Computed values

Ge2SSe (#6), (001) plane strained biaxially by +1%; HSE06@PBE; calculated smallest direct gap 1.753 eV; vs experimental value: unstrained Ge2SSe (alloy, Pnma): smallest direct gap 1.38 eV (polarised absorption and photoreflectance)
lithium carbide LiC (#71), +3% biaxial (010) strain at constant perpendicular cell length; GW (G0W0 from PBE); calculated smallest direct gap 5.582 eV